DFT-PBEsol predicts that Pd12SbSn3 in Pmm2, no. 25 has a density of states within about 0.4 eV of the Fermi energy of 0.436 states/eV per atom.

PBE+U predicts that AlCo4Gd in P6/mmm, no. 191 has a net spin moment of 0.49 μB/atom. When AlCo4Gd (alloy, P6/mmm) is measured, the saturation moment per atom is 0.3333 μB (4 K, magnetisation to 9 T).

PET-MAD-S 1.6 (machine-learned potential) gives SnZn in I-4m2, no. 119 a lowest q = 0 optical phonon frequency ν_opt (minus sign if imaginary) of 33.39 cm^-1.

PET-OMAD-S (machine-learned potential) predicts that Ta5NbSb2 in P-4m2 (+2% biaxial strain in the (001) plane, other dimensions held) has an E_strain of 18.58 meV atom⁻¹ and an average in-plane stress (tensile positive) of 7.915 GPa.

PBE+D3(BJ) predicts that CuAlO2 in I-42d has a ΔEf of -1.90 eV/atom.

DFT (LDA) predicts that BST 50/50 in Fm-3m, no. 225 (7.5 GPa) has a theoretical E_gap of 1.78 eV. In experiments on Ba0.5Sr0.5TiO3 (alloy, Pm-3m), the optical gap is 3.05 eV (film, spin-coated at 5500 rpm on Si, annealed at 850 C, Tauc plot from reflectance).

PBE+D3 gives AlF6Ga in R-3, no. 148 ((0001) plane strained biaxially by +2.25%, remaining dimensions unchanged) an E_strain of 2.716 meV atom⁻¹ and an average in-plane stress (tensile positive) of 1.651 GPa.

DFT-PBE predicts that monoclinic aluminium niobate (-1.5% biaxial strain parallel to (001)) has a lowest q = 0 optical phonon frequency ν_opt (minus sign if imaginary) of 125.9 cm^-1.